## cubic Ba2 Mg1 O6 S1 [Fm-3m]
SevenNet-0 (machine-learned potential) results
cell volume per atom: 12.6 Å3/atom

## rhombohedral Cu3 Se2 [R32], under 8 GPa pressure
DFT (r2SCAN) results
volumetric change: -8.035 %

## orthorhombic Ca1 O8 Ti4 Zn1 [Amm2]
BEEF-vdW results
density of states within about 0.4 eV of the Fermi energy: 0.464 states/eV per atom

## monoclinic Fe1 Mn3 Pd3 [Cm]
PET-OMat-S (machine-learned potential) results
remark: not the ground state
cell volume per atom: 14.2 Å3/atom

## rhombohedral Bi2 Fe1 O6 Pb1 [R3]
DFT (PBEsol) results
net spin moment: 0.20 μB per atom

## Nb4V4Ru4Al3Ga [P-43m], on the lattice of Nb4Mn4Ru4Al3Ga
revTPSS results
density of states within about 0.4 eV of the Fermi energy: 0.454 states/eV per atom
spin polarisation in the vicinity of the Fermi level: 5.97 %
maximum local spin moment: 2.097 μ_B

## MnS2 [P-3m1], +3.6% biaxial strain in the (0001) plane
hybrid DFT (HSE06) results
net spin moment: 1.00 μB per atom

## orthorhombic Mo1 Ni4 V1 [Pmmn]
HISS results
density of states within about 0.4 eV of the Fermi energy: 0.486 states/eV per atom

## trigonal Al6 Ga1 N8 Sc1 [P3m1], +1.2% axial strain in the [0001] direction
hybrid DFT (HSE06) results
calculated minimum direct energy gap: 4.289 eV
median photon energy of the optical transitions: 9.675 eV

## monoclinic C<sub>5</sub>H<sub>4</sub>I<sub>2</sub>OS<sub>2</sub> [C2/c]
DD-r²SCANH+SOC results
calculated E<sub>g</sub>: 3.68 eV

## trigonal Al2 S4 Zn1 [P-3m1]
PET-OMat-S+D3(BJ) (machine-learned potential) results
cell volume per atom: 19.9 Å3/atom
measured: Al2 S4 Zn1 (Fd-3m): volume = 17.88 Å³/atom (diffraction)

## monoclinic Cl1 Co1 F1 [P2<sub>1</sub>/m], 90° spin spiral
rev-vdW-DF2 results
maximum local spin moment: 2.460 μ_B
relative energy vs. the run started with all spins parallel: 78.23 meV per Co atom

## PuOs2 [P63/mmc], +2.25% shear strain between [1-100] and [11-20]
DFT (r2SCAN) results
density of states within about 0.4 eV of the Fermi energy: 1.273 states/eV per atom
spin polarisation in the vicinity of the Fermi level: 37.59 %
maximum local spin moment: 4.563 μ_B

## Cd2HgZnSe4 [Ima2]
hybrid DFT (HSE06) results
ΔH<sub>f</sub>: -0.66 eV/atom

## tetragonal Hg2 Mg3 S4 Se1 [I-4m2]
DFT (r2SCAN) results
elastic stiffness coefficient c<sub>13</sub>: 50.46 GPa
elastic stiffness coefficient c<sub>33</sub>: 66.63 GPa
elastic stiffness coefficient c<sub>44</sub>: 25.68 GPa
VRH Poisson's ratio: 0.361
longitudinal wave velocity of the polycrystalline aggregate: 4.196 km/s
transverse acoustic velocity v<sub>T</sub> in polycrystalline form: 1.959 km/s

## orthorhombic Cu2 Hg1 O4 Si1 [Pmn2<sub>1</sub>]
optB88-vdW results
cell volume per atom: 12.3 Å3/atom

## tetragonal ordered MnSn<sub>0.5</sub>Ge<sub>0.5</sub> [I4mm], (001) in-plane biaxial strain of +1%
DFT (r2SCAN) results
cell volume per atom: 15.1 Å3/atom

## trigonal Ba3 Fe2 Ge1 O9 [P-3m1]
DFT (PBEsol) results
ΔH<sub>f</sub>: -2.08 eV/atom

## 1T-TiSe<sub>2</sub>, 4 GPa, relaxed from P-3c1
r²SCAN+rVV10 results
remark: doubtful
density of states within about 0.4 eV of the Fermi energy: 0.278 states/eV per atom

## tetragonal Bi1 Ga2 Ir4 Nb4 Sb1 [I-4], strained +6.75% in shear between [110] and [001]
DFT (LDA) results
calculated E<sub>g</sub>: 0.29 eV

## La4CoBiSb [Amm2], +3% uniaxial strain along [100]
hybrid DFT (HSE06) results
density of states within about 0.2 eV of the Fermi energy: 0.533 states/eV per atom
total energy per atom referenced to zero strain: 6.497 meV atom⁻¹
σ (uniaxial, tension positive): 2.184 GPa

## trigonal Co5 Cu4 Ni1 [P3m1]
optB86b-vdW results
density of states within about 0.2 eV of the Fermi energy: 0.925 states/eV per atom
spin polarisation in the vicinity of the Fermi level: -62.55 %
maximum local spin moment: 1.594 μ_B

## tetragonal Cr1 N1 [I4/mmm]
optB86b-vdW results
net spin moment: 0.00 μB per atom

## MnFe4Pt3Co4 [Pmmm]
DFT (PBEsol) results
remark: doubtful: it relaxed to a cell whose proportions differ from the given one's by over 8%; without LO-TO splitting
ω<sub>max</sub>(Γ): 280 cm⁻¹

## tetragonal Ag1 Ba1 F1 Se1 [P4/nmm]
DFT (LDA) results
electron effective mass m*: 0.27 mₑ

## orthorhombic tridymite (SiO<sub>2</sub>) [C222<sub>1</sub>], +2% axial strain in the [100] direction
HSEsol results
calculated E<sub>g</sub>: 7.31 eV
measured: unstrained SiO2 (phase not stated): band gap = 9.0 eV (indirect)

## tetragonal Ta1 W5 [P4/mmm], under biaxial strain of +2% in the (001) plane, other dimensions fixed
DFT (r2SCAN) results
density of states within about 0.2 eV of the Fermi energy: 0.349 states/eV per atom
total energy per atom referenced to zero strain: 26.26 meV atom⁻¹
average in-plane normal stress (+ tensile, − compressive): 12.49 GPa

## hexagonal Fe1 S1 [P-6m2]
DFT (LDA) results
remark: not the ground state
density of states within about 0.2 eV of the Fermi energy: 1.005 states/eV per atom
⟨v<sub>F</sub>⟩: 2.312 10⁵ m/s
spin polarisation in the vicinity of the Fermi level: -51.78 %
maximum local spin moment: 1.669 μ_B
measured: Fe1 S1 (hexagonal): ordered moment = 4 μB (for Fe, neutron diffraction)

## monoclinic La2 O7 Ti2 [C2/m]
MACE-MPA-0 (machine-learned potential) results
cell volume per atom: 16.9 Å3/atom
measured: La2 O7 Ti2 (P21): volume = 12.65 Å³/atom (diffraction)

## monoclinic Al16 Cu1 Rh1 Ru6 [C2/m], (001) in-plane biaxial strain of +1%
DFT (r2SCAN) results
density of states within about 0.4 eV of the Fermi energy: 0.229 states/eV per atom
total energy per atom referenced to zero strain: 2.229 meV atom⁻¹
average in-plane normal stress (+ tensile, − compressive): 2.652 GPa

## Rh5Co [P-3m1]
DFT (PBEsol) results
ΔH<sub>f</sub>: 0.03 eV/atom

## orthorhombic Mn5 Si1 Sn2 [Cmmm]
DFT (PBEsol) results
mass per unit volume: 8.663 g/cm^3
mean nearest-neighbor separation: 2.501 angstrom
lattice parameter along the a axis: 5.930 angstrom
unit-cell parameter b: 11.78 angstrom
length of lattice vector c: 5.930 angstrom
d<sub>avg</sub> (Mn site to first-shell neighbours): 2.657 angstrom